{"formula": "rhombohedral Ge2Bi2S5", "sg": "R3m, rhombohedral", "xc": "HSEsol", "remark": "doubtful: the gap is so narrow that the bands may be crossed or inverted", "theoretical Eg [eV]": 0.13}
{"formula": "tetragonal cobalt iron antimonide (CoFeSb)", "sg": "P4/nmm, tetragonal", "xc": "HISS", "V/N [Å^3/atom]": 16.1}
{"formula": "tetragonal Hf-Pd-Al compound HfPd2Al", "sg": "I4/mmm, tetragonal", "xc": "hybrid DFT (HSE06)", "theoretical Eg [eV]": 0.00, "experiment": "HfPd2Al (L2_1, Fm-3m): band gap = 0 eV (a metal, no gap)"}
{"formula": "monoclinic MgSiO3", "sg": "C2/m, monoclinic", "case": "ε_biax = +0.8% in the (001) plane", "xc": "DFT (PBEsol)", "lowest q = 0 optical phonon frequency ν_opt (minus sign if imaginary) [cm^-1]": 147.6, "κl,avg (300 K) [W/m-K]": 23.49, "isotropic average of the lattice thermal conductivity tensor at room temperature in the absence of isotopic disorder [W/m-K]": 23.90, "experiment": "unstrained MgSiO3 (enstatite, Pbca): thermal conductivity = 4.34 W/(m K) (293 K)"}
{"formula": "Nb4Rh", "sg": "R-3m", "xc": "DFT (r2SCAN)", "lattice parameter a [angstrom]": 4.608, "length of lattice vector c [angstrom]": 13.91, "calculated density [g/cm^3]": 9.242, "mean NN distance [angstrom]": 2.765}
{"formula": "orthorhombic barium manganese oxide (Ba3Mn2O5)", "sg": "Immm, orthorhombic", "case": "constrained to the Ba3Cu2O5 lattice", "xc": "HISS", "theoretical Eg [eV]": 0.00}
{"formula": "monoclinic CaOCl", "sg": "C2/m, monoclinic", "xc": "DFT (PBEsol)", "Hill-averaged shear modulus GH [GPa]": 9.15, "Hill-averaged Young's modulus [GPa]": 23.12, "Poisson's ratio from the Hill-averaged bulk and shear moduli": 0.263, "vL (polycrystal) [km/s]": 3.350, "transverse elastic wave velocity in the polycrystal [km/s]": 1.901}
{"formula": "trigonal calcium lithium zinc phosphide (Ca3Li2Zn2P4)", "sg": "P-3m1, trigonal", "xc": "DFT (PBEsol)", "remark": "without LO-TO splitting", "ω_max(Γ) [cm^-1]": 516}
{"formula": "alpha-CaF2", "xc": "DFT (PBEsol)", "Poisson's ratio from the Hill-averaged bulk and shear moduli": 0.291, "vL (polycrystal) [km/s]": 6.630, "transverse elastic wave velocity in the polycrystal [km/s]": 3.599, "Debye characteristic temperature from elastic data [K]": 505.2, "experiment": "Poisson's ratio = 0.29 (fluorite, isotropic polycrystal average), longitudinal speed of sound = 6.68 km/s (fluorite, isotropic polycrystal average), transverse speed of sound = 3.659 km/s (fluorite, 298 K, Hill average of single-crystal constants, pulse ultrasonic), Debye temperature = 474 K (fluorite, calorimetric)"}
{"formula": "orthorhombic ordered Ta1.5Nb0.5WRu", "sg": "Pmm2, orthorhombic", "xc": "vdW-DF-cx", "remark": "doubtful: it includes the strain energy of another functional's geometry", "formation enthalpy [eV per atom]": -0.24}
{"formula": "orthorhombic Co-Ni compound CoNi7", "sg": "Cmmm, orthorhombic", "xc": "DFT (PBEsol)", "remark": "doubtful: it relaxed to a cell whose proportions differ from the given one's by over 8%", "incompressibility [GPa]": 231}
{"formula": "AlGeO3", "sg": "P-31m", "case": "at 2.5 GPa", "xc": "hybrid DFT (HSE06)", "theoretical minimum direct energy gap [eV]": 5.255}
{"formula": "tetragonal cobalt aluminum germanide (CoAlGe)", "sg": "P4/nmm, tetragonal", "case": "ε_biax = +1% in the (110) plane", "xc": "PET-OMat-S (machine-learned potential)", "remark": "without LO-TO splitting", "ω_max(Γ) [cm^-1]": 332}
{"formula": "hexagonal zirconium niobium nitride (Zr5NbN6)", "sg": "P-6m2, hexagonal", "xc": "DFT (r2SCAN)", "phonon-limited in-plane resistivity ρab at room temperature [μΩ·cm]": 78.33, "c-axis electron-phonon resistivity at room temperature [μΩ·cm]": 24.89, "electron-phonon mass enhancement parameter λ": 0.596, "electron MFP at room temperature [nm]": 4.814}
{"formula": "antiperovskite Sr3NSb", "case": "ε_biax = -3% in the (001) plane", "xc": "AM05", "ΔE vs. the undeformed cell [meV atom⁻¹]": 20.07, "mean in-plane stress σ∥ (positive = tensile) [GPa]": -4.100}
{"formula": "NiAs-type VS", "sg": "P63/mmc", "xc": "PBEsol+DMFT", "largest lasting magnetic moment of any d shell in the paramagnetic regime [Bohr magnetons]": 0.477, "largest equal-time local magnetic moment of any d shell [Bohr magnetons]": 1.968, "quasiparticle mass enhancement factor m*/mb": 1.525}
{"formula": "orthorhombic ZrMoHfCN2", "sg": "Cmcm, orthorhombic", "case": "at 4 GPa", "xc": "DFT (r2SCAN)", "V/N [Å^3/atom]": 11.4}
{"formula": "tetragonal MgBa2S2Br2", "sg": "I4/mmm, tetragonal", "xc": "DFT-LDA", "remark": "doubtful: it includes the strain energy of another functional's geometry", "formation enthalpy [eV per atom]": -2.16}
{"formula": "trigonal AlGa2PSb2", "sg": "P3m1, trigonal", "xc": "PET-OMat-S (machine-learned potential)", "formation enthalpy [eV per atom]": -0.17}
{"formula": "monoclinic yttrium silver selenide (YAgSe2)", "sg": "P2/m, monoclinic", "xc": "DFT (r2SCAN)", "Se-site bond length averaged over the 5 nearest neighbours [angstrom]": 2.805}
{"formula": "Cs2PoBr6", "sg": "Fm-3m", "xc": "DFT (r2SCAN)", "lattice parameter a [angstrom]": 11.16, "calculated density [g/cm^3]": 4.563, "mean NN distance [angstrom]": 3.035, "mean nearest-neighbour distance of Br [angstrom]": 2.776, "experiment": "a = 10.99 Å (diffraction), density = 4.75 g/cm³ (face-centered cubic)"}
{"formula": "tetragonal strontium calcium aluminum nitride (Sr2CaAlN3)", "sg": "P4/mmm, tetragonal", "xc": "rVV10", "remark": "doubtful: it includes the strain energy of another functional's geometry", "formation enthalpy [eV per atom]": -0.82}
{"formula": "rutile IrO2", "case": "+2% [100] uniaxial strain, lateral dimensions fixed", "xc": "r2SCAN+SOC", "DOS within ~0.2 eV of EF [states/eV per atom]": 0.466, "ΔE vs. the undeformed cell [meV atom⁻¹]": 4.348, "axial stress under uniaxial loading (tensile positive) [GPa]": 6.438}
{"formula": "cubic lanthanum gallium iron oxide (La6GaFeO2)", "sg": "Fm-3m, cubic", "xc": "PBEsol+SOC", "remark": "not the ground state", "DOS within ~0.4 eV of EF [states/eV per atom]": 1.046, "highest spin magnetic moment among all atomic sites [Bohr magnetons]": 2.974, "largest magnitude of the atomic orbital moment μL [Bohr magnetons]": 0.124}